sulvanite Cu3NbS4 [P-43m] by r2SCAN+D3 => volume 20.0 Å³ per atom [experiment: volume 20.80 Å³/atom (294 K, diffraction)]
rocksalt MnO by r2SCANh => volume 10.8 Å³ per atom [experiment: volume 11.02 Å³/atom (diffraction)]
CeTe₃ [Cmcm] by MS2 => volume 31.2 Å³ per atom [experiment: CeTe3 (Ama2): volume 31.13 Å³/atom (diffraction)]
rocksalt NaCl [Fm3̄m] by revPBE => volume 24.7 Å³ per atom [experiment: volume 22.43 Å³/atom (diffraction)]
L21 Ni₂TiGa by PBE => volume 12.8 Å³ per atom [experiment: volume 12.71 Å³/atom (diffraction)]
B2 HfCo [Pm3̄m] by HSE06 => volume 16.5 Å³ per atom [experiment: volume 15.84 Å³/atom (diffraction)]
γ-CuCl by RPBE => volume 21.3 Å³ per atom [experiment: volume 19.90 Å³/atom (diffraction)]
Cs₃Sb₂Br₉ [P3̄m1] by BEEF-vdW => volume 42.0 Å³ per atom [experiment: volume 37.80 Å³/atom (diffraction)]
antifluorite Na₂Te by r2SCANh => volume 32.1 Å³ per atom [experiment: volume 32.60 Å³/atom (diffraction)]
helvite (Be₃Mn₄Si₃O₁₂S) by r2SCAN+D4 => volume 12.1 Å³ per atom [experiment: volume 12.14 Å³/atom (diffraction)]
rutile MgF₂ by optB86b-vdW => volume 11.1 Å³ per atom [experiment: volume 10.88 Å³/atom (diffraction)]
ScF3 [Pm-3m] by PBEsol => volume 16.2 Å³ per atom [experiment: volume 16.15 Å³/atom (300 K, diffraction)]